Calculated properties

pyrite-type SiP2 / rVV10 / lattice constant a: 5.804 Å [observed: a = 5.705 Å (pyrite)]
Ba3ThSe7 (barium thorium selenide) in Imm2 / AM05 / energy of formation: -1.65 eV per atom
Ba3Zr2S7 in P42/mnm / r²SCAN0 / theoretical least direct gap: 2.54 eV [observed: band gap 1.28 eV (single crystal, 295 K, photoluminescence peak)]
CdI2-type VCl2 in P-3m1 / BLYP (remark: it relaxed far from the starting structure) / theoretical least direct gap: 1.59 eV
C15 YAl2 / vdW-DF2 / volume: 20.9 Å³ per atom
cubic Laves phase LuAl2 in Fd-3m / vdW-DF3-opt2 / energy of formation: -0.49 eV per atom
Heusler Ni2HfGa / HSEsol / energy of formation: -0.62 eV per atom
chalcopyrite AgFeSe2 / PBE0 / energy of formation: -0.41 eV per atom